Calculated properties

Compound	Symmetry	System	Theory	Remark	Computed band gap [eV]	lab value
body-centered tetragonal elemental gallium	-	-	TM	-	0.00	Ga (Cmce): band gap 0 eV (a metal, no gap)
CsTiO6Cl	No. 149	+2.4% (0001) biaxial strain, out-of-plane dimension fixed	B1WC	-	2.54	-
AgMgAlTe3	No. 8	-	HSE06	-	1.57	-
CoPSe (cobalt phosphoselenide)	No. 198	-	HSE06	-	1.69	-
NbF2Cl2	P2/c	at 4.5 GPa	PBEsol+DMFT	-	0.32	-
Ba2Tl2O5	No. 46	+2.4% biaxial strain parallel to (001)	HSE06	-	0.00	-
Hf2PdCu2	No. 139	-	HSE03	-	0.00	-
C3Si7	No. 160	-	HSE06	doubtful: this method may have relaxed the cell to another structure than the given one	0.00	-
LaRuCoAs2	No. 119	-	BEEF-vdW	-	0.00	-
Li2GeN2	No. 139	-	GW (G₀W₀@PBE)	-	2.63	-
α-bismuth iron oxide	-	-2% biaxial strain parallel to (0001)	PBEsol	-	0.80	-
Ra2AuInO4	No. 123	-0.75% biaxial strain parallel to (110)	HSE06	-	2.79	-
delafossite PdCoO2	R-3m	+2.4% biaxial strain in the (0001) plane	PBEsol	-	0.00	unstrained PdCoO2 (delafossite, R-3m): band gap 0 eV (metallic, no gap)
Ti4CuAlN2	No. 187	-	PBEsol+DMFT	-	0.00	-
Au3InSb2	No. 139	shear strain of +5.4% between the [100] and [001] directions	HSE06	-	0.00	-
CsMgZn3As3	No. 25	-	HSE06	-	1.05	-
SnSiSe3	P21/c	-	GW (G₀W₀@r2SCAN)	-	2.36	-
AgGaO2	I-42d	-	HSE06	-	1.62	AgGaO2 (α, R-3m): band gap 2.4 eV
HfPt4Se9Te	No. 156	+2.4% biaxial strain parallel to (0001)	rVV10	-	0.00	-
Ta4NbMo2	No. 65	-	HSE12	-	0.00	-
EuSn2	No. 164	-	HSE06	doubtful: it relaxed to a cell whose proportions differ from the given one's by over 8%	0.00	-
Pd3Zn	R-3m	-	HSE06	-	0.00	-
MgGa2S2Te2	No. 5	-	HSE06	-	2.40	-
Rh2ZnAl	No. 225	-	HSE06	-	0.00	-